Computed values

Compound  Symmetry  System  experimental value  Method  Remark  Result
Al3N8Ti5  C2/m  -  -  PBEsol  -  cell volume per atom 9.0 Å3/atom
CMo  P6_3mc  -  CMo (phase not stated): density = 8.5 g/cm³ (pycnometry)  PBE  -  calculated density 7.589 g cm⁻³; ⟨dNN⟩ 2.049 Å; lattice parameter a 3.544 Å; cell parameter along the c axis 17.38 Å; average distance from the Mo site to its 4 nearest neighbors 2.072 Å
rock-salt SnAs  Fm-3m  -  Debye temperature = 204 K (single crystal, calorimetric, T^3 term of low-temperature specific heat)  PET-OMat-S (machine-learned potential)  -  longitudinal wave velocity of the polycrystalline aggregate 4.205 km s⁻¹; aggregate shear-wave velocity VS 2.414 km s⁻¹; θD from elastic constants 275.4 K
B3Co4  C2/c  -  -  SevenNet-0 (machine-learned potential)  -  E_f -0.34 eV per atom
SiTi  Cmmm  biaxially strained by -1.2% in the (100) plane  -  PBE  -  cell volume per atom 14.5 Å3/atom
IrCo2Cu2Al10  P4mm  +1% biaxial strain in the (001) plane  -  PET-OMAD-S (machine-learned potential)  -  cell volume per atom 15.8 Å3/atom
TiO2  P42/nmc  -  TiO2 (anatase, I41/amd): smallest direct gap = 3.5 eV  HSE06  -  calculated minimum vertical band gap 3.974 eV
TiPtSe4  C2/m  -  -  r²SCAN+rVV10  -  near-Fermi-level density of states (DOS, window half-width ≈ 0.2 eV) 0.103 states/eV per atom
Ge4Si  Imma  biaxially strained by -1.5% in the (001) plane  -  Tersoff (force field)  -  elastic strain energy 4.866 meV per atom; average in-plane normal stress (+ tensile, − compressive) -2.392 GPa
Pb4SSe3  P4/mmm  -  -  PBEsol  -  lattice parameter a 4.279 Å; cell parameter along the c axis 12.14 Å; calculated density 8.202 g cm⁻³; ⟨dNN⟩ 3.004 Å; shortest bond length from Pb to its first coordination sphere 2.973 Å; maximum first-shell bond length around lead 3.096 Å
AlCoNi  P3m1  in the unit cell of FeCoNi  -  PBE  -  ⟨dNN⟩ 2.426 Å; average distance from the Al site to its 8 nearest neighbors 2.436 Å
NiP5Pd4Sr4  Cmcm  -  -  PBE  -  cell volume per atom 20.1 Å3/atom
Ba2HfO6Pb  P4/mmm  -  -  r²SCAN  -  calculated minimum vertical band gap 0.845 eV
Hf2N7Ti5  Immm  biaxially strained by -3.6% in the (001) plane  -  PET-OMAD-S (machine-learned potential)  -  elastic strain energy 43.91 meV per atom; average in-plane normal stress (+ tensile, − compressive) -20.95 GPa
MoNbSe2Te2  P-6m2  biaxially strained by +1% in the (0001) plane  -  optB88-vdW  -  cell volume per atom 25.4 Å3/atom
cubic ReO3  Pm-3m  -  formation enthalpy = -1.584 eV/atom (298 K)  r²SCAN  -  E_f -1.66 eV per atom
delta-NV  -  -  volume = 8.77 Å³/atom (diffraction)  CHGNet 0.3.0 (machine-learned potential)  -  cell volume per atom 8.8 Å3/atom
Si2GeSn  P3m1  -1.5% uniaxial strain along [11-20]  -  GFN1-xTB (tight binding)  -  elastic strain energy 1.577 meV per atom; axial stress under uniaxial loading (tensile positive) -1.254 GPa
Ti2Si3C3Sn2  R3m  -  -  LAK  -  calculated band gap 0.00 eV
HfN2Zr  C2  -  -  PBE  -  near-Fermi-level density of states (DOS, window half-width ≈ 0.4 eV) 0.305 states/eV per atom
B1 NZr  -  -  volume = 11.99 Å³/atom (diffraction)  PBE  -  cell volume per atom 12.2 Å3/atom
Pt2S3Se3Sn  P3m1  under uniaxial strain of +1.5% in the [11-20] direction, other dimensions fixed  -  r²SCAN+D3(BJ)  -  calculated minimum vertical band gap 1.022 eV
Fe2Co2Ni  C2/m  -  -  PBE  -  shortest bond length from Ni to its first coordination sphere 2.484 Å; maximum first-shell bond length around nickel 2.511 Å
Se  P3_121  -  C44 = 14.9 GPa (hexagonal, single crystal, 300 K), Poisson's ratio = 0.27 (trigonal, isotropic value calculated from elastic data)  PET-MAD-S 1.6+D3(BJ) (machine-learned potential)  doubtful: it relaxed to a cell whose proportions differ from the given one's by over 8%  elastic stiffness constant C44 15.14 GPa; polycrystalline Poisson's ratio ν (Hill average) 0.239